DFT results

When LaCmCl6 [#174] is calculated with HSE, the volume per atom is 26.1 A^3/atom.
We ran GGA-PBEsol on YPt2Al [P63/mmc] and found that its volume per atom is 18.2 A^3/atom.
We ran GGA-PBEsol on La4Zn4SiGe3 [C2] and found that its volume per atom is 22.1 A^3/atom.
When LaInOSe2 [#129] is calculated with PET-MAD-S 1.6 (machine-learned potential), the volume per atom is 22.9 A^3/atom.
We ran r²SCAN on hexagonal tungsten mononitride [#187] and found that its volume per atom is 10.2 A^3/atom. When WN (P-6m2) is measured, the volume is 10.23 Å³/atom (diffraction).
We ran MACE-MPA-0 (machine-learned potential) on BaPbCa2SbBiS [#107] and found that its volume per atom is 34.7 A^3/atom.
When Ti5Si2N3 [Immm] is calculated with HSE, the volume per atom is 12.0 A^3/atom.
We ran HSE on Co2WSi2 [Fmmm] and found that its volume per atom is 12.0 A^3/atom.
When CaIrB [C2/m] is calculated with GGA-PBEsol, the volume per atom is 17.6 A^3/atom.
When Ca2Ga4SnGe [Cmmm] is calculated with r²SCAN, the volume per atom is 21.2 A^3/atom.
We ran GGA-PBEsol on Hf3RhAu2Al3 [#189] and found that its volume per atom is 17.4 A^3/atom.
We ran GGA-PBEsol on ordered Mg0.5Zn2.5Hf2 [#123] and found that its volume per atom is 17.2 A^3/atom.
When CrGaSe3 [Cmc21] is calculated with rev-vdW-DF2, the volume per atom is 22.3 A^3/atom. As measured, CrGaSe3 (Pnma) has a volume of 23.41 Å³/atom (diffraction).
When HfZr7O4 [Cm] is calculated with r²SCAN+rVV10, the volume per atom is 15.7 A^3/atom.
When CaCo2P2 [#139] is calculated with GGA-PBEsol, the volume per atom is 13.6 A^3/atom.
We ran r²SCAN on Mg3La3Pd2In [#189] and found that its volume per atom is 25.2 A^3/atom.
We ran r²SCAN on Ti3In [#63] and found that its volume per atom is 18.0 A^3/atom.
When TaW6 [#139] is calculated with PET-OMAD-S (machine-learned potential), the volume per atom is 15.9 A^3/atom.
We ran PET-OMat-S (machine-learned potential) on LaCuAs [#63] and found that its volume per atom is 21.6 A^3/atom.
We ran r²SCAN on caesium lead bromide (CsPbBr3) [#63] and found that its volume per atom is 38.8 A^3/atom. Experimentally, CsPbBr3 (Pnma) has a volume of 39.66 Å³/atom (293 K, diffraction).
We ran GGA-PBEsol on NaAgZnSnS4 [#82] and found that its volume per atom is 23.2 A^3/atom.
We ran WC on NaSrBi [#189] and found that its volume per atom is 32.9 A^3/atom.
When La4Ir3RhAu2 [#8] is calculated with GGA-PBEsol, the volume per atom is 22.6 A^3/atom.
When TiRhPtCu [P-1] is calculated with HSE, the volume per atom is 13.7 A^3/atom.
When MnFe2Co3 [Cmmm] is calculated with GGA-PBEsol, the volume per atom is 10.9 A^3/atom.
We ran EAM (force field) on Pd2AuCu4 [#63] (remark: doubtful: it relaxed to a cell whose proportions differ from the given one's by over 8%) and found that its volume per atom is 13.6 A^3/atom.
When KSmS2 [#166] is calculated with MACE-MPA-0 (machine-learned potential), the volume per atom is 27.5 A^3/atom. Measurements on KSmS2 (R-3m) find a volume of 26.78 Å³/atom (293 K, diffraction).
We ran GGA-PBEsol on La6Mn2InGaS14 [#143] (remark: not the ground state) and found that its volume per atom is 22.4 A^3/atom.
When Ba2SeH2 [#139] is calculated with HSE, the volume per atom is 24.2 A^3/atom.
We ran LDA on Y4InSe2S [#139] and found that its volume per atom is 23.0 A^3/atom.
We ran r²SCAN+D3(BJ)-ATM on Nb2WMo2S10 [Cm] and found that its volume per atom is 18.6 A^3/atom.
We ran SevenNet-l3i5 (machine-learned potential) on SrMnNiAs2 [#119] and found that its volume per atom is 19.1 A^3/atom.